CuBC4N4 [P-43m], In substituting for Cu, 1 in 4 by SevenNet-0 (machine-learned potential) → energy of substitution -1.1 eV
ZnSiO₃ (zinc metasilicate) [R3m, #160], (112̄0) surface, 11.0 Å thick by hybrid DFT (HSE06) → VBM depth below vacuum 8.0 eV
Cl₆CrTi, 2D sheet by PBEsol+SOC → magnetic moment 0.5 μ_B/atom
AgBa₄Ge [C2/c, #15] by HISS → theoretical band gap 0.0 eV
Co₂MoTi₃, (101) thin film, film thickness ~9 Å, {310}-oriented with respect to the parent cubic axes, Ir in place of the outermost Co by DFT-LDA (remark: doubtful) → work function 3.8 eV
AuCu₄Zn₄ [I4/mmm, #139], indium substitutional on zinc, substituted fraction x = 1/12 by r2SCAN+SOC (remark: doubtful: it includes the strain energy of another functional's geometry) → energy of substitution 0.6 eV
F₃HMgRb₂, (100) thin film, film thickness ca. 10 Å, Miller indices {100} referred to the underlying tetragonal lattice by DFT (r2SCAN) → E_vac − E_CBM 0.4 eV
Nb4W5 [I4/mmm] by hybrid DFT (HSE06) → density of states N(E) averaged over approximately E_F ± 0.4 eV 0.544 states/eV per atom
Ca₄Mg₃ [R3̄, #148], neutral missing calcium atom (next to 2 Ca and 6 Mg), 28-atom simulation cell, Ca-rich chemical potentials by DFT (PBEsol) → formation energy E_f 0.8 eV
ordered PtSSe₀.₅Te₀.₅ [P2/m, #10], neutral missing selenium atom, cell size N_atoms = 24 by optB88-vdW → density of states N(E) averaged over approximately E_F ± 0.4 eV 0.355 states/eV per atom
Au₂CuSc₃ [P4/mmm, #123], (101) surface, 6.3 Å thick by DFT (PBEsol) → E_surf 1.6 J/m²
EuMg₂, (101̄0) thin film, thickness ≈ 11 Å, Ca substituted for the outermost Eu by DFT (r2SCAN) → density of states N(E) averaged over approximately E_F ± 0.2 eV 0.835 states/eV per atom, spin polarization near the Fermi level 21.46 %, maximum site-projected spin moment 7.141 μ_B
CsSe₂TeTl [C2/m, #12], (010) surface, 8.1 Å thick by r2SCAN+SOC (remark: doubtful: it includes the strain energy of another functional's geometry) → E_surf 0.2 J/m²
HfPd2In, (110) film, about 10 Å thick, with Mg for the outermost In by hybrid DFT (HSE06) → work function 4.1 eV
Al₃Cu [R3̄m, #166], (112̄0) surface, 5.6 Å thick by MS-B86bl → work function 4.2 eV
Nb5WPtAl [Pmm2] by r2SCAN+rVV10 (remark: doubtful: it includes the strain energy of another functional's geometry) → mixing enthalpy with respect to Pm3̄ W₆PtAl and Pm3̄ Nb₆PtAl 27.80 meV per atom
calcium metagermanate wollastonite, strontium substitutional on calcium (site 3 of 3), substituted fraction x = 1/6 by DFT (r2SCAN) → theoretical widest DOS gap near the Fermi level E_F 4.237 eV, theoretical HOMO-LUMO energy gap ΔE_HL 4.237 eV
ordered AuInTe₀.₂₅Se₁.₇₅ [Pm, #6] by LAK (remark: doubtful: it includes the strain energy of another functional's geometry) → enthalpy of formation -0.5 eV/atom
CN₂NbTi₂ [I4mm, #107], (110) surface, 10.7 Å thick by WC → work function 3.1 eV
Mo₃S₄Te₄V [Imm2, #44], neutral missing sulfur atom (next to 2 Mo and 1 V), 24-atom simulation cell, with respect to the elemental phases by hybrid DFT (HSE06) (remark: doubtful: it includes the strain energy of another functional's geometry) → formation energy E_f 2.6 eV
Cu₂GeTe₃ (copper germanium telluride) [Imm2, #44] by DFT (r2SCAN) → a 4.289 Å, b-axis length 12.65 Å, unit-cell edge length c 5.931 Å, D_calc 6.013 g/cc, avg. NN distance r_NN 2.566 Å, shortest interatomic distance d_min 2.554 Å [experimental value: a = 4.212 Å (X-ray powder diffraction, on the paper's own axes); Cu2GeTe3 (cubic, F-43m): density = 6.14 g/cm³]
B₂Nb₅P [I4/mcm, #140], selenium substitutional on phosphorus, doped with 25% selenium by MN15-L → density of states N(E) averaged over approximately E_F ± 0.4 eV 0.299 states/eV per atom
Sr2Au2PAs [P-6m2] by DFT (PBEsol) → softest optical mode frequency at q = 0 (negative if unstable) 55.98 cm^-1
VPtGa [Cmcm], neutral Pt-on-Ga antisite, 24-atom cell by DFT (r2SCAN) → density of states N(E) averaged over approximately E_F ± 0.4 eV 0.617 states/eV per atom, total magnetic moment per cell 0.000 μ_B, maximum site-projected spin moment 1.910 μ_B
Sb₂Se₂Te [R3m, #160], chlorine substitutional on tellurium, substituted fraction x = 1/7 by HSE06+D3(BJ) → theoretical widest DOS gap near the Fermi level E_F 0.477 eV, theoretical HOMO-LUMO energy gap ΔE_HL 0.000 eV
LiO₆RuSc₂ [P2₁/c, #14], neutral missing oxygen atom (site 2 of 3), 40-atom simulation cell, with respect to the elemental phases by r2SCAN+D3(BJ) (remark: not the ground state) → formation energy E_f 4.1 eV
BaSr2Sc2O6 [I4/mmm], Ca substituting for Sr, 1 in 6 by DFT (r2SCAN) → energy of substitution 0.3 eV
Fe₅Si [P3̄m1, #164], (112̄0) surface, 3.9 Å thick by HSE12s → magnetic moment 2.5 μ_B/atom
GeSi₂Ti₂V [Cmmm, #65], (010) surface, 8.6 Å thick by DFT (r2SCAN) → avg. NN distance r_NN 2.558 Å, slab thickness between the outermost nuclei 6.836 Å, shortest interatomic distance d_min 2.498 Å
BiK₂Rb [Fm3̄m, #225], neutral missing rubidium atom, cell size N_atoms = 32 by DFT (r2SCAN) → theoretical widest DOS gap near the Fermi level E_F 0.748 eV, theoretical HOMO-LUMO energy gap ΔE_HL 0.000 eV
Cd2Zn3S2Se3 [R3m], (11-20) surface, 4.0 Å film by DFT (PBEsol) → theoretical band gap 2.3 eV
Co₅Ga₆Ni [Cmmm, #65] by hybrid DFT (HSE06) → density of states N(E) averaged over approximately E_F ± 0.4 eV 0.299 states/eV per atom, spin polarization near the Fermi level -16.84 %, maximum site-projected spin moment 1.283 μ_B